Calculated properties

## face-centered cubic hafnium
optB88-vdW results
elastic Debye temperature θD: 219.4 K
lab value: Hf (P63/mmc): Debye temperature = 254 K

## ScAlP2 [P3m1]
GGA-PBEsol results
elastic Debye temperature θD: 294.4 K

## PtCuAl [P3m1, trigonal]
GGA-PBEsol results
elastic Debye temperature θD: 316.5 K

## hexagonal tantalum diboride, pressure: 3 GPa
GGA-PBEsol results
elastic Debye temperature θD: 669.0 K
lab value: TaB2 (P6/mmm) at ambient pressure: Debye temperature = 452 K (calorimetric, low-temperature heat capacity)

## rhombohedral Al4C3 [R-3m], at 20 GPa
GGA-PBEsol results
elastic Debye temperature θD: 952.4 K

## CaScGeH [P6̄m2, hexagonal]
DFT-LDA results
elastic Debye temperature θD: 354.5 K

## hexagonal gallium nitride, -1% biaxial strain parallel to (0001)
GGA-PBEsol results
elastic Debye temperature θD: 616.6 K
lab value: unstrained GaN (P63mc): Debye temperature = 653 K (single crystal, from elastic constants, average of measured single-crystal elastic constants)

## Ga₂AlP₃ [I4̄m2, tetragonal]
GGA-PBEsol results
elastic Debye temperature θD: 457.6 K

## LiGaSe2 [I-42d]
GGA-PBEsol results
elastic Debye temperature θD: 234.8 K

## MgZn₂Se₃ [I4̄m2, tetragonal]
DFT-LDA results
elastic Debye temperature θD: 264.7 K

## wurtzite mercury sulfide
DFT-LDA results
elastic Debye temperature θD: 164.2 K
lab value: HgS (phase not stated): Debye temperature = 152 K (calorimetric, extrapolated to 0 K)

## tetragonal lead titanate, -3% biaxial strain parallel to (001)
GGA-PBEsol results
elastic Debye temperature θD: 333.6 K
lab value: unstrained PbTiO3 (P4mm): Debye temperature = 337 K (polycrystal, calorimetric, specific heat)

## sodium titanium disulfide [R3̄m, rhombohedral]
GGA-PBEsol results
elastic Debye temperature θD: 461.8 K

## Sc₄SeN₃ [Pm3̄m, cubic]
GGA-PBE results
elastic Debye temperature θD: 672.8 K

## MgZnO₂ [P4̄m2, tetragonal]
GGA-PBEsol results
elastic Debye temperature θD: 461.1 K

## AgCuSn₂ [P3̄m1, trigonal]
GGA-PBEsol results
elastic Debye temperature θD: 231.9 K

## K₄HI₃ [Pm3̄m, cubic]
DFT-LDA results
elastic Debye temperature θD: 159.2 K

## hexagonal vanadium diboride
GGA-PBEsol results
elastic Debye temperature θD: 1163 K
lab value: Debye temperature = 810 K (calorimetric, low temperature, acoustic modes only convention, low-temperature heat capacity)

## RuNiGe₂ [P4/mmm, tetragonal]
GGA-PBEsol results
elastic Debye temperature θD: 313.2 K

## Sr3SnTe4 [Pm-3m]
PET-OMAD-S (machine-learned potential) results
elastic Debye temperature θD: 201.4 K

## IrRhAl₂ [P4/mmm, tetragonal]
GGA-PBE results
elastic Debye temperature θD: 418.3 K
formation energy referenced to the Pm3̄m phases of IrAl and RhAl: -2.313 meV atom⁻¹

## Ca₄S₃O [Pm3̄m, cubic]
revPBE+D3(BJ) results
elastic Debye temperature θD: 499.7 K

## ScC2 [P6/mmm]
GGA-PBEsol results
elastic Debye temperature θD: 984.5 K

## NiCu2Hg [P4/mmm]
DFT-LDA results
elastic Debye temperature θD: 316.4 K